DFT results

## monoclinic Au8 Sn1 Zn2 (C2/m)
MACE-MPA-0 (machine-learned potential) results
bulk modulus K: 102 GPa

## tetragonal Gd1 Pd2 Si2 (I4/mmm)
optPBE-vdW results
near-Fermi-level density of states (DOS, window half-width ≈ 0.2 eV): 0.574 states/eV per atom
degree of spin polarisation around EF: -15.71 %
maximum site-projected spin moment: 6.769 μ_B

## cubic Ge1 In1 (F-43m)
DFT-PBEsol results
remark: without LO-TO splitting
highest Γ-point phonon frequency: 171 cm-1

## monoclinic Mo1 O5 P1 (C2/c), at p = 6 GPa
DFT-PBEsol results
net spin moment: 0.1 μB per atom

## tetragonal Hf1 O8 Ta3 (I4/mmm)
SevenNet-l3i5 (machine-learned potential) results
remark: doubtful: the cell's symmetry or starting geometry may have kept it from a lower structure
bulk modulus K: 251 GPa

## trigonal Al2 As3 Ga1 (P3m1)
DFT-r2SCAN results
volume: 23 Å3/atom

## trigonal Bi1 Cd1 Sb1 Zn2 (P-3m1)
DFT-PBEsol results
volume: 24 Å3/atom

## VO2 (C2/m)
DFT-PBEsol results
net spin moment: 0.3 μB per atom

## cubic Pb1 Ti3 (Pm-3m)
PET-OMat-S (machine-learned potential) results
ΔEf: 0.0 eV per atom

## trigonal B1 C2 Hf6 (P-31c)
DFT-r2SCAN results
calculated energy gap: 0.0 eV

## orthorhombic Ga1 Mo1 Pt1 (Cmmm)
PBEsol+DMFT results
largest lasting magnetic moment of any d shell in the paramagnetic regime: 0.149 μ_B
max. instantaneous d moment: 1.781 μ_B
quasiparticle mass enhancement 1/Z: 1.118

## tetragonal C2 Ge1 Pb2 Sn1 (I-4m2)
HISS results
volume: 21 Å3/atom

## tetragonal Ba1 C6 Ta4 (P4/mmm)
WC results
near-Fermi-level density of states (DOS, window half-width ≈ 0.4 eV): 0.546 states/eV per atom

## W3CrO12 (I4mm), on the lattice of W3MoO12
DFT-PBEsol results
calculated energy gap: 0.0 eV

## cubic Ge1 O6 Sr2 V1 (Fm-3m)
DFT-HSE06 results
maximum site-projected spin moment: 1.109 μ_B

## rhombohedral Al3 As2 In4 P5 (R3m)
DFT-HSE06 results
volume: 24 Å3/atom

## triclinic C7H7ClO4 (P-1), at p = 2 GPa
rVV10 results
volume: 9 Å3/atom
experiment: C7H7ClO4 (P-1) at ambient pressure: volume = 10.36 Å³/atom (120 K, diffraction)

## trigonal Hf1 Se10 Sn4 (P-3m1), -1% (0001) biaxial strain
r2SCAN+rVV10 results
hole conductivity effective mass (directional harmonic mean): 0.306 mₑ

## monoclinic Mo3 Pt1 S7 Te1 (Pm)
r2SCAN+D3(BJ) results
average Pt-site bond length (6 nearest neighbors): 2.416 angstrom

## tetragonal Ru4 Sn1 Zn3 (I4/mmm)
DFT-HSE06 results
remark: without LO-TO splitting
highest Γ-point phonon frequency: 238 cm-1

## orthorhombic Ga2 Ge1 In2 Se6 Sn1 (Amm2), +2.25% biaxial strain in (001), no Poisson relaxation
DFT-PBEsol results
near-Fermi-level density of states (DOS, window half-width ≈ 0.4 eV): 0.404 states/eV per atom
⟨σ∥⟩ (tension positive): 2.816 GPa

## BeCd4Te5 (I-4)
DFT-r2SCAN results
bulk modulus K: 44 GPa

## Ce3Ni2B2N3 (I4/mmm), +0.5% biaxial strain in the (001) plane
DFT-r2SCAN results
volume: 13 Å3/atom
experiment: unstrained Ce3Ni2B2N3 (I4/mmm): volume = 13.01 Å³/atom (diffraction)

## monoclinic Sb1 Se3 Te1 (P21/m), at p = 6 GPa
DFT-PBEsol results
near-Fermi-level density of states (DOS, window half-width ≈ 0.2 eV): 0.236 states/eV per atom

## rhombohedral Cl6 Co1 Cr1 (R-3)
DFT-PBEsol results
near-Fermi-level density of states (DOS, window half-width ≈ 0.2 eV): 0.739 states/eV per atom
degree of spin polarisation around EF: -96.93 %
maximum site-projected spin moment: 2.455 μ_B

## tetragonal Fe6 Ga1 Tl1 (P4/mmm)
DFT-PBEsol results
near-Fermi-level density of states (DOS, window half-width ≈ 0.2 eV): 0.451 states/eV per atom
degree of spin polarisation around EF: -41.04 %
G_Hill: 71.19 GPa
Young's modulus (Voigt–Reuss–Hill average): 188.7 GPa
C11: 233.0 GPa
C12: 152.1 GPa

## triclinic C26H12Se8 (P-1)
r2SCAN+D3(BJ) results
remark: without LO-TO splitting
highest Γ-point phonon frequency: 3237 cm-1

## monoclinic Ba2 Ca1 Li4 P4 Sr1 (C2/m), +1.5% [100] uniaxial strain
DFT-r2SCAN results
volume: 23 Å3/atom

## monoclinic C14H24Pb2 (C2/m)
PET-MAD-S 1.6+D3(BJ) (machine-learned potential) results
lowest zone-centre optic mode frequency (negative when imaginary): 39.15 cm-1

## orthorhombic Fe2 Rh5 Si1 (Pbam)
optB88-vdW results
near-Fermi-level density of states (DOS, window half-width ≈ 0.4 eV): 0.966 states/eV per atom
degree of spin polarisation around EF: -8.48 %
maximum site-projected spin moment: 3.087 μ_B

## CaNi2Sb2 (P4/nmm)
PET-OMat-S (machine-learned potential) results
lowest zone-centre optic mode frequency (negative when imaginary): 14.26 cm-1

## monoclinic Cd1 Pb1 Se4 Sn2 (P2/m)
optB88-vdW results
calculated energy gap: 0.0 eV